DFT results

Crystal, Symmetry, Method, Bulk modulus K [GPa], expt.
ordered PdSb0.5AsP0.5, "P21, no. 4", r²SCAN, 117, -
chromium dioxide, "Pbca, no. 61", r²SCAN, 219, "CrO2 (P42/mnm): bulk modulus = 235 GPa (powder, high-pressure X-ray diffraction)"
TaTeSe, "Cm, no. 8", r²SCAN+D4, 38, -
lutetium bismuthide, "P63/mmc, no. 194", r²SCAN+rVV10, 62, -